rock-salt ScN [Fm-3m] | DFT-PBE | G_VRH 155.0 GPa | VRH Young's modulus 369.1 GPa | C11 386.5 GPa | C12 105.0 GPa | C44 165.3 GPa | Poisson's ratio ν_H in the Hill approximation 0.191
ordered In₀.₅Ga₀.₅Sb [P3m1, trigonal] | DFT-PBEsol (remark: doubtful) | G_VRH 21.41 GPa | VRH Young's modulus 55.50 GPa | C11 73.38 GPa | C12 36.12 GPa | C13 23.64 GPa | C33 95.35 GPa
zinc-blende AsGa | GFN1-xTB (tight binding) | G_VRH 29.82 GPa | VRH Young's modulus 75.92 GPa | C11 83.79 GPa | C12 41.65 GPa | C44 37.64 GPa | Poisson's ratio ν_H in the Hill approximation 0.273; vs observed: shear modulus = 46.6 GPa, Young's modulus = 120 GPa (zincblende), C11 = 119 GPa (cubic, 298 K), C12 = 53.8 GPa (zinc blende, 300 K), C44 = 59.4 GPa (at room temperature, on a single crystal), Poisson's ratio = 0.25
Lu₂O₉Si₃ [P6₃/mcm, hexagonal] | MACE-MPA-0 (machine-learned potential) | G_VRH 49.95 GPa | VRH Young's modulus 133.6 GPa | Poisson's ratio ν_H in the Hill approximation 0.337 | polycrystalline longitudinal sound velocity 6.221 km s⁻¹ | S-wave velocity of the polycrystalline material 3.083 km s⁻¹ | elastic-constant Debye temperature T_D 437.6 K
AlGaInSb₃ [Cm, monoclinic] | PET-MAD-S 1.6 (machine-learned potential) | G_VRH 24.55 GPa | VRH Young's modulus 62.63 GPa
CoFe₆Mn [P4/mmm, tetragonal] | PET-OMat-S (machine-learned potential) | G_VRH 84.66 GPa | VRH Young's modulus 216.7 GPa | C11 244.0 GPa | C12 124.7 GPa | C13 123.9 GPa | C33 240.5 GPa
N₂ScY [P4/mmm, tetragonal], at the lattice parameters of ScInN₂ | DFT (LDA) | G_VRH 171.4 GPa | VRH Young's modulus 421.5 GPa | C11 491.1 GPa | C12 193.3 GPa | C13 115.9 GPa | C33 509.5 GPa
full-Heusler Fe₂MnSi | DFT-PBE (remark: not the ground state; doubtful) | G_VRH 66.18 GPa | VRH Young's modulus 181.8 GPa | Poisson's ratio ν_H in the Hill approximation 0.373
SiGe7 [P3m1] | GFN1-xTB (tight binding) | G_VRH 33.46 GPa | VRH Young's modulus 86.59 GPa | C11 119.2 GPa | C12 51.56 GPa | C13 40.38 GPa | C33 126.9 GPa
ordered Sn₀.₁₂₅Ge₀.₁₂₅Si₀.₇₅ [P4̄2m, tetragonal] | DFT-PBE | G_VRH 52.58 GPa | VRH Young's modulus 127.9 GPa | C11 129.2 GPa | C12 49.11 GPa | C13 48.30 GPa | C33 127.5 GPa
Fe₉PtSn₂ [Cmmm, orthorhombic] | MACE-MPA-0 (machine-learned potential) | G_VRH 56.22 GPa | VRH Young's modulus 149.6 GPa
GeIr₃NiSi₃ [Pm, monoclinic] | SevenNet-l3i5 (machine-learned potential) | G_VRH 42.59 GPa | VRH Young's modulus 117.5 GPa | Poisson's ratio ν_H in the Hill approximation 0.380 | polycrystalline longitudinal sound velocity 4.367 km s⁻¹ | S-wave velocity of the polycrystalline material 1.924 km s⁻¹ | elastic-constant Debye temperature T_D 266.5 K